Simulation summary

| formula | space group | system | experiment | theory | remark | result |
|---|---|---|---|---|---|---|
| RuCoAl2 | P4/mmm | at 3 GPa | - | DFT-r2SCAN | - | volume 12 Å³/atom |
| 1T-hafnium(IV) selenide | - | - | band gap 1.0 eV (295 K, scanning tunnelling spectroscopy) | GW (G₀W₀@PBE) | - | computed band gap 1.0 eV |
| TaNbN2 | P-6m2 | - | - | DFT-PBEsol | - | volume 10 Å³/atom |
| Li5TaO5 | C2/m | +0.75% uniaxial strain along [100] | - | DFT-PBE | - | volume 10 Å³/atom |
| hafnium zirconate | - | two-dimensional crystal, ΔL/L0 = +2% along the in-plane direction orthogonal to a shortest lattice vector, other dimensions clamped | - | PW91 | - | electron affinity 3.7 eV |
| greenockite (cadmium monosulfide) | - | - | CdS (F-43m): highest zone-centre phonon 246 cm⁻¹ (film, 4.1 nm, 100 K, in situ resonant Raman) | DFT-PBE | without LO-TO splitting | highest zone-center phonon frequency 281 cm-1 |
| SnGeBi4Te8 | - | two-dimensional crystal, uniaxial strain of +1% parallel to the shortest primitive vector | - | DFT-PBEsol | - | lattice constant a 4.368 Å; lattice constant b 7.494 Å; mean distance to the nearest neighbour 3.022 Å; height between the outermost atoms 11.03 Å; shortest distance from Te to its first shell of neighbours 2.994 Å; longest distance from Te to its first shell of neighbours 3.276 Å |
| CaCo2Ge2 | I4/mmm | - | - | SCAN | doubtful: it includes the strain energy of another functional's geometry | formation energy -0.5 eV/atom |
| Bi2TeI | R-3m | -0.75% biaxial strain in the (0001) plane | unstrained Bi2TeI (R-3m): a = 4.38 Å (XRD) | PBE+D3(BJ) | - | lattice constant a 4.362 Å; lattice constant c 53.04 Å; density 7.666 g/cm³; mean distance to the nearest neighbour 3.101 Å; shortest distance from I to its first shell of neighbours 3.274 Å; longest distance from I to its first shell of neighbours 3.274 Å |
| spinel cadmium aluminum oxide | - | - | - | WC | - | volume 11 Å³/atom |
| Mn3Ni3AsP2 | P-6 | +2.4% equibiaxial strain in (0001) | - | DFT-PBEsol | - | net magnetic moment 0.8 μB/atom |
| zinc metavanadate | C2 | - | - | DFT-PBE | doubtful: this method may have relaxed the cell to another structure than the given one | volume 14 Å³/atom |
| ZrPtSe4 | P2/m | sheared by +2.25% between the [001] and [010] axes | - | PBE+D3(BJ) | - | energy relative to the unstrained cell 0.976 meV/atom; shear stress 0.645 GPa |
| SrHgPBr | Pmm2 | under uniaxial strain of -2% in the [010] direction | - | revPBE+D3(BJ) | - | energy relative to the unstrained cell 1.446 meV/atom; uniaxial stress, positive in tension -0.781 GPa |
| MgCd2Cu2HgO6 | Cm | - | - | DFT-PBEsol | - | mean distance from the Cu site to its 4 nearest neighbours 1.963 Å |
| PdAg4Cd2Zn | R-3m | - | - | DFT-PBE | - | volume 18 Å³/atom |